Within PBEsol, Pt2Al [No. 36] (cell parameters taken from Ni2Al) (remark: without LO-TO splitting) is found to have a top optical phonon of 540 cm-1.
Within PBEsol, ordered Cd0.5Zn0.5PbAs2 [No. 82] is found to have an elastic constant C33 of 72.80 GPa, an elastic constant C44 of 30.02 GPa, a Poisson's ratio (Hill average) of 0.315, a longitudinal speed of sound in a polycrystal of 3.496 km/s, a transverse speed of sound in a polycrystal of 1.817 km/s and an elastic Debye temperature of 199.8 K.
Within MACE-MPA-0 (machine-learned potential), BiGaO3 [Cm] (remark: without LO-TO splitting) is found to have a top optical phonon of 582 cm-1.
wurtzite GaP [P63mc] was studied in PBEsol+D4, where its static permittivity equals 12.1. Experiment gives GaP (zincblende, F-43m) a static permittivity of 11.15 (300 K).
Within PBEsol, Y2PtIn [No. 123] is found to have a bulk modulus of 83 GPa.
In5AlN6 [No. 156] was studied in M06, where its calculated band gap equals 1.54 eV.
Within HSE06, CSn3 [No. 156] is found to have a density of states within about 0.4 eV of the Fermi level of 0.296 states/eV per atom.
ordered ZrS2Br1.5Cl0.5 [No. 1] was studied in r²SCAN, where its calculated band gap equals 1.69 eV.
Ti3V3C4Si2 [No. 156] was studied in PBEsol, where its density of states within about 0.4 eV of the Fermi level equals 0.405 states/eV per atom, its shear modulus (Hill average) equals 152.6 GPa, its Young's modulus (Hill average) equals 370.9 GPa, its elastic constant C11 equals 390.8 GPa, its elastic constant C12 equals 104.7 GPa and its elastic constant C13 equals 145.1 GPa.
η-Ti3N2 [No. 166] (external pressure of 4.5 GPa) was studied in PBEsol, where its lowest optical phonon at the zone centre (negative if imaginary) equals 140.0 cm⁻¹.
In2ScAlAs4 [No. 160] was studied in PBEsol, where its lowest optical phonon at the zone centre (negative if imaginary) equals 26.94 cm⁻¹.
Within r²SCAN, Ag2GaBO4 [No. 82] is found to have a lowest optical phonon at the zone centre (negative if imaginary) of 64.09 cm⁻¹.
ordered Sn0.5Si2.5Pb [No. 8] was studied in MACE-MPA-0 (machine-learned potential), where its transverse speed of sound in a polycrystal equals 1.888 km/s and its elastic Debye temperature equals 211.4 K.
SnGe4Si [No. 44] (external pressure of 1.5 GPa) was studied in PBEsol, where its volume equals 23.6 Å³/atom.
RbNaTiO3 [No. 63] was studied in MACE-MPA-0 (machine-learned potential), where its highest zone-centre vibration of the computed cell equals 765.0 cm⁻¹.
CaPt3Si [No. 107] was studied in HSE06 (remark: without LO-TO splitting), where its top optical phonon equals 476 cm-1.
Within PBEsol, YAgSi [No. 186] (remark: without LO-TO splitting) is found to have a top optical phonon of 295 cm-1.
Within mBEEF, Zn6S2Se3Te [P3m1] (remark: doubtful: it includes the strain energy of another functional's geometry) is found to have an energy of formation of -0.71 eV/atom.
Cs2ZrCl4Br2 [No. 12] was studied in PET-OMAD-S (machine-learned potential), where its volume equals 31.7 Å³/atom.
Within HISS+SOC, PtS [No. 84] (under biaxial strain of -0.75% in the (001) plane) is found to have a volume of 16.8 Å³/atom. When unstrained PtS (P42/mmc) is measured, the volume is 18.36 Å³/atom (diffraction).
Zn2Ga [No. 164] was studied in LDA, where its mean Fermi velocity equals 12.35 10⁵ m/s.
ordered Mg0.5Zn0.5BeS2 [No. 111] (under biaxial strain of +2% in the (001) plane) was studied in B3PW91, where its volume equals 18.0 Å³/atom.
Be2PAt [No. 122] was studied in PBEsol, where its elastic constant C13 equals 42.21 GPa, its elastic constant C33 equals 98.76 GPa, its elastic constant C44 equals 46.35 GPa, its Poisson's ratio (Hill average) equals 0.240, its longitudinal speed of sound in a polycrystal equals 4.407 km/s and its transverse speed of sound in a polycrystal equals 2.576 km/s.
RhPdZnAl [No. 99] (external pressure of 6 GPa) was studied in HSE06, where its lowest optical phonon at the zone centre (negative if imaginary) equals 132.3 cm⁻¹.